We ran LDA on ThCr2Si2-type BaPd$_2$As$_2$ and found that its a-axis lattice constant is 4.409 Å and its unit-cell edge length c is 10.290 Å. As measured, it has a = 4.486, c = 10.315 Å (high-temperature form, ThCr2Si2 type). We ran r2SCAN+D4 on Heusler Ru2TiSn (Fm-3m) and found that its E$_{form}$ is -0.7 eV atom⁻¹. We ran r2SCAN on spodumene (LiAlSi$_2$O$_6$) and found that its a-axis lattice constant is 9.495 Å, its unit cell dimension b is 8.387 Å, its unit-cell edge length c is 5.221 Å and its unit-cell angle β is 110.42 °. Measurements on it find a = 9.474, b = 8.39, c = 5.219 Å (powder, 295 K, X-ray diffraction, on the paper's own axes). When KV$_2$O$_4$(IO$_3$)$_3$ (Ima2) is calculated with revTPSS, the E$_{form}$ is -1.2 eV atom⁻¹. When monoclinic thallium gallium selenide (on the r2SCAN+rVV10 structure) is calculated with LC-ωPBE, the calculated minimum direct energy gap is 5.98 eV. When Eu$_2$ZnGe$_2$OS$_6$ (P-42$_1$m) is calculated with BLYP, the average volume per atom is 24 Å3/atom. When chalcopyrite zinc tin diphosphide (I-42d) is calculated with HSE06, corrected for spin-orbit coupling, the calculated minimum direct energy gap is 1.66 eV. When it is measured, the band gap is 1.45 eV (chalcopyrite). When cubic dysprosium sesquioxide is calculated with LAK, the a-axis lattice constant is 10.686 Å. Experiment gives it a = 10.63 Å (D5_3 (bixbyite type)).